Task: estimate the GW (G0W0 from PBEsol) result for AlW (space group P4/nmm).
Answer: density of states within about 0.2 eV of the Fermi level 0.448 states/eV per atom and mean Fermi velocity 4.765 10⁵ m/s

Q: What does MN15 give for ordered AlP0.5Sb0.5 (space group I-42d)?
A: The computed smallest direct gap is 2.929 eV.

Task: estimate the DFT-r2SCAN result for ZnAg2SiS4 (space group Pc) (-1.5% biaxial strain parallel to (010)).
Answer: lattice constant a 6.331 Å, lattice constant b 6.667 Å, lattice constant c 10.01 Å, density 4.412 g/cm³, mean distance to the nearest neighbour 2.252 Å and shortest distance from Ag to its first shell of neighbours 2.510 Å
Measurements on unstrained ZnAg2SiS4 (monoclinic, Pc) find a density of 4.366 g/cm³ (calculated from X-ray cell).

Task: estimate the DFT-HSE06 result for AlCoSb (space group F-43m).
Answer: lowest optical phonon at the zone centre (negative if imaginary) 227.6 cm⁻¹

Q: What does DFT-r2SCAN give for Ge3C (space group P3m1) (-0.8% biaxial strain parallel to (10-10))?
A: The computed band gap is 0.00 eV.

Q: What does DFT-r2SCAN give for KAuSe2 (space group P4/mbm) (-1% biaxial strain in the (100) plane)?
A: The volume is 27.6 Å³ per atom.
In experiments on unstrained KAuSe2 (P4/mbm), the volume is 27.16 Å³/atom (diffraction).

Q: What does DFT-PBEsol give for Ti3B4 (space group Immm)?
A: The formation energy is -1.00 eV per atom.

Q: What does BEEF-vdW give for ordered Ba0.5Sr0.5O2 (space group Cmmm) (-0.5% biaxial strain parallel to (100))?
A: The volume is 16.1 Å³ per atom.